Computed values

compound  symmetry  system  theory  remark  ionization potential [eV]  experimental value
GaAlNAs  P3m1  (11-20) surface, 5.4 Å film  GGA-PBE  -  5.10  -
GeSiO4  P21/c  (010) face, d_slab = 8.6 Å  GGA-PBEsol  -  8.45  -
SrPbF4  R-3m  (11-20) face, d_slab = 4.2 Å  HSE06@PBE  -  7.87  -
CsBiF6  R-3  (11-20) surface, 4.1 Å film  r²SCAN+rVV10  -  9.87  -
germanium(IV) selenide  I-42d  (110) face, d_slab = 12.8 Å  DFT-LDA  -  6.30  -
1T-hafnium(IV) selenide  -  2D form, 2L  r2SCAN meta-GGA  -  5.80  -
P2Se3  P21/c  sheet, 3 layers  PBE+D3(BJ)  -  5.24  -
BaHCl  P4/nmm  (100) surface, 8.8 Å film  GGA-PBE  -  4.97  -
B3 aluminium arsenide  -  (110) face, d_slab = 14.1 Å  RPBE  -  5.26  AlAs (F-43m): ionisation energy = 6 eV
alpha-cristobalite SiO2  P41212  (001) surface, 8.8 Å film  WC  -  8.08  SiO2 (amorphous): ionisation energy = 9.4 eV
In2AlAsSb2  Imm2  (010) surface, 19.8 Å film  r²SCAN+D3(BJ)  -  4.78  -
In2SeS  P3m1  2D form, number of layers: 1  HSE06@PBE  doubtful  6.80  -
MgZnO2  P3m1  (11-20) face, d_slab = 8.2 Å  HSE06@PBE  -  7.15  -
cubic zinc(II) sulfide  -  (110) face, d_slab = 11.4 Å  HSE06 hybrid DFT  -  6.75  ionisation energy = 7.5 eV ((110) face, photoemission)
In2PBr  Pmn21  sheet, 1 layer  PBE+D3(BJ)  -  5.52  -
3C-carborundum  F-43m  (110) face, 15.5 Å thick hydrogen-passivated film  DFT-LDA  -  5.03  -
CdZnCl4  C2/m  2D form, number of layers: 1  DFT-LDA  -  8.01  -
wurtzite aluminium nitride  -  (10-10) face, d_slab = 10.8 Å  GGA-PBEsol  -  5.73  AlN (P63mc): ionisation energy = 9.5 eV (air-exposed epitaxial film, unchanged after sputter and anneal, synchrotron ARUPS)
SnBiSbSe4  R3m  2D form, number of layers: 1  HSE06 hybrid DFT  doubtful  5.73  -
BiSbTe3  -  2D form  HSE06 hybrid DFT  doubtful  5.37  -
rock salt yttrium(III) nitride  Fm-3m  (001) face, d_slab = 12.3 Å  GGA-PBE  -  3.22  -
InBAsP  Pmn21  (100) face, d_slab = 5.5 Å  GGA-PBEsol  -  5.12  -
calcium fluoride hydride  F-43m  (110) face, d_slab = 11.5 Å  GGA-PBEsol  -  4.84  -
SnGeO4  Cmmm  (010) surface, 6.6 Å film  GGA-PBEsol  -  7.74  -